First-principles data

DFT-HSE06 gives ReSSe$_{3}$Sn (No. 6) a net magnetization of 0.4 Bohr magnetons per atom.
DD-RSH-CAM gives AgC$_{2}$KN$_{2}$ (No. 166) (uniaxial [1$\bar{1}$00] strain of -2%) a calculated E$_{g}$ (direct) of 7.228 eV.
PET-OMat-S (machine-learned potential) gives BiCl$_{6}$InNa$_{2}$ (No. 146) a volume per atom of 30 Å3/atom.
MS-PBEl gives Ga2F3 (C2/m) a calculated band gap of 2.5 eV.
PET-OMAD-S (machine-learned potential) gives Ca$_{3}$CuPd (No. 11) a frequency of the lowest Γ-point optical mode (negative values denote imaginary frequencies) of 59.93 cm^-1.
PET-OMat-S (machine-learned potential) gives SSc$_{2}$Se$_{2}$ (No. 71) a volume per atom of 24 Å3/atom.
DFT-r2SCAN gives CdS (No. 160) a volume per atom of 25 Å3/atom. In experiments on CdS (F-43m), the volume is 24.81 Å³/atom (diffraction).
optPBE-vdW gives CdHg$_{4}$STe$_{4}$ (No. 44) (at the lattice parameters of MgHg$_{4}$STe$_{4}$) a calculated band gap of 0.0 eV.
DFT-r2SCAN predicts that CaCdHP (No. 186) (-1% isotropic strain within the (0001) plane) has a hole effective mass (harmonic mean over directions) of 0.580 m_e, an E$_{strain}$ of 1.547 meV per atom and a mean biaxial stress (tension positive) of -1.240 GPa.
WC gives Fe$_{6}$InTa (No. 123) a net magnetization of 1.5 Bohr magnetons per atom.
DFT-HSE06 predicts that Si$_{6}$V$_{2}$W (No. 21) (uniaxial [001] strain of +2%) has a calculated band gap of 0.0 eV.
rev-vdW-DF2 predicts that N (No. 194) (at 1 GPa) has an absorption edge at α = 10 μm⁻¹ of 7.315 eV, an optical reflectivity at a wavelength of 589 nm of 3.776 %, a n at 589 nm of 1.482, a 589 nm extinction coefficient of 0.000, a n at 193 nm of 1.702 and a 193 nm extinction coefficient of 0.000. In the lab, N2 (solid) at ambient pressure shows a refractive index of 1.22 (4 K).
HSE06+D3 predicts that Bi$_{2}$In$_{2}$S$_{3}$Te$_{3}$ (No. 6) has a lattice parameter a of 7.221 angstrom, a b of 4.049 angstrom, a c-axis lattice parameter of 10.08 angstrom, a crystallographic density D$_{x}$ of 6.432 g/cm3, an average nearest-neighbor distance of 2.734 angstrom and a β (conventional cell) of 99.27 deg.
HSE06+D3(BJ) gives gray As (R-3m) (+3% uniaxial strain along [11-20]) (remark: doubtful: the k-mesh, or the interpolation on it, may be too coarse) a N(E) within ~0.2 eV of E$_{F}$ of 0.042 states/eV per atom.
DFT-r2SCAN gives LiNbO3-type NiO$_{3}$Ti (remark: not the ground state) a bulk modulus of 204 GPa.
PET-MAD-S 1.6 (machine-learned potential) gives CaH$_{2}$ (No. 225) (+1% isotropic strain within the (001) plane) a volume per atom of 13 Å3/atom. As measured, unstrained CaH2 (Pnma) has a volume of 12.23 Å³/atom (293 K, diffraction).
DFT-r2SCAN predicts that ilmenite-type GeMgO$_{3}$ (No. 148) (uniaxial [0001] strain of -0.5%) has an electron band mass of 0.36 m_e.
MACE-MPA-0 (machine-learned potential) predicts that MnNi$_{2}$Zr$_{2}$ (No. 71) has a bulk modulus of 134 GPa.
r2SCAN+D3(BJ) predicts that n-decane (C$_{10}$H$_{22}$) (at 0.5 GPa) has a calculated E$_{g}$ (direct) of 7.293 eV.
DFT-r2SCAN predicts that CdCl$_{4}$Na$_{2}$ (No. 12) (remark: doubtful) has a hole effective mass (harmonic mean over directions) of 1.130 m_e.
DFT-HSE06 predicts that Cl$_{5}$NiRb$_{2}$ (No. 107) has a formation enthalpy of -1.5 eV per atom.
DFT-HSE06 predicts that WPtNi2Al4 (R3m) (+1.5% uniaxial strain along [11-20]) has a volume per atom of 13 Å3/atom.
DFT-PBEsol predicts that ordered Cs$_{1.5}$Rb$_{1.5}$Bi (No. 156) (+0.8% isotropic strain within the (0001) plane) has a volume per atom of 53 Å3/atom.
EAM (force field) predicts that TiPtAu7 (Imm2) (remark: doubtful: it relaxed to a cell whose proportions differ from the given one's by over 8%) has a modulus of rigidity (Hill average) of 26.28 GPa, an isotropic Young's modulus in the Voigt–Reuss–Hill (VRH) scheme of 74.60 GPa, a ν$_{VRH}$ of 0.419, a speed of sound (longitudinal, polycrystalline) of 3.274 km/s, an isotropic aggregate V$_{S}$ of 1.221 km/s and an elastic Debye temperature θ$_{D}$ of 160.6 K.